First-principles data

1. RbVF4·2H2O (C2/c): r²SCAN+U (remark: without LO-TO splitting) top optical phonon 3322 cm-1
2. KNiH9C2O10 (P-1): r²SCAN+U (remark: has imaginary modes; without LO-TO splitting) top optical phonon 3531 cm-1
3. gamma′-GaSe: r²SCAN+rVV10 (remark: without LO-TO splitting) top optical phonon 310 cm-1; vs experimental value: GaSe (R-3m): highest zone-centre phonon 308 cm⁻¹ (film, 75 nm, Raman)
4. Sr2LaF8 (Immm): r²SCAN (remark: without LO-TO splitting) top optical phonon 394 cm-1
5. BaYAgTe3 (P2_1/m): r²SCAN+rVV10 (remark: without LO-TO splitting) top optical phonon 176 cm-1
6. TlCrS2 (R3m): r²SCAN (remark: without LO-TO splitting) top optical phonon 317 cm-1
7. AgVF6 (P42/mcm): r²SCAN (remark: has imaginary modes; without LO-TO splitting) top optical phonon 718 cm-1
8. CuGa(SO4)2 (C2/m): r²SCAN (remark: without LO-TO splitting) top optical phonon 1257 cm-1
9. AuInSe2 (I-42m): r²SCAN+rVV10 (remark: without LO-TO splitting) top optical phonon 237 cm-1
10. RbF·H2O (Pnma): r²SCAN (remark: without LO-TO splitting) top optical phonon 3328 cm-1
11. Sr(BF4)(PF6) (P-62m): r²SCAN (remark: has imaginary modes; without LO-TO splitting) top optical phonon 1127 cm-1
12. Sr2Cu2US5 (C2/m): r²SCAN (remark: without LO-TO splitting) top optical phonon 340 cm-1
13. langasite Ba3Fe3TaSi2O14: r²SCAN+U (remark: without LO-TO splitting) top optical phonon 988 cm-1
14. Na4CuAuAs2 (C2/m): r²SCAN (remark: without LO-TO splitting) top optical phonon 274 cm-1
15. Tl2TiGe3O9 (P6_3/m): r²SCAN (remark: without LO-TO splitting) top optical phonon 940 cm-1
16. Cs2SnAs2O6 (P-3m1): r²SCAN (remark: without LO-TO splitting) top optical phonon 746 cm-1
17. DyVO4 (I41/amd): r²SCAN (remark: without LO-TO splitting) top optical phonon 918 cm-1; vs experimental value: highest zone-centre phonon 889 cm⁻¹ (Raman)
18. Rb2MnTe2 (Ibam): r²SCAN+rVV10 (remark: without LO-TO splitting) top optical phonon 196 cm-1
19. MnTh6Cl15 (Im-3m): r²SCAN+rVV10 (remark: has imaginary modes; without LO-TO splitting) top optical phonon 256 cm-1
20. NpO2F2 (R-3m): r²SCAN+rVV10 (remark: without LO-TO splitting) top optical phonon 994 cm-1
21. Rb2CoF6 (Fm-3m): r²SCAN+U (remark: without LO-TO splitting) top optical phonon 641 cm-1
22. SrLaPS (R3m): r²SCAN+rVV10 (remark: without LO-TO splitting) top optical phonon 271 cm-1
23. Tl2Pb(SeO4)2 (R-3m): r²SCAN+rVV10 (remark: has imaginary modes; without LO-TO splitting) top optical phonon 866 cm-1
24. TiPtSi (F-43m): r²SCAN (remark: without LO-TO splitting) top optical phonon 294 cm-1
25. InGaTeSe (P3m1): r²SCAN+rVV10 (remark: without LO-TO splitting) top optical phonon 252 cm-1
26. CaInTaO5 (C2/c): r²SCAN (remark: has imaginary modes; without LO-TO splitting) top optical phonon 887 cm-1
27. Ba2TaO4 (I4/mmm): r²SCAN (remark: without LO-TO splitting) top optical phonon 543 cm-1
28. Li4SrBi2 (R-3m): r²SCAN (remark: without LO-TO splitting) top optical phonon 364 cm-1
29. Ba2LaSbO6 (R-3): r²SCAN (remark: without LO-TO splitting) top optical phonon 721 cm-1
30. La4CuO7 (C2/m): r²SCAN (remark: without LO-TO splitting) top optical phonon 525 cm-1
31. EuCrTeO6 (P-31c): PBEsol+U (remark: without LO-TO splitting) top optical phonon 715 cm-1
32. BaCuV2O7 (Pnma): r²SCAN (remark: without LO-TO splitting) top optical phonon 1056 cm-1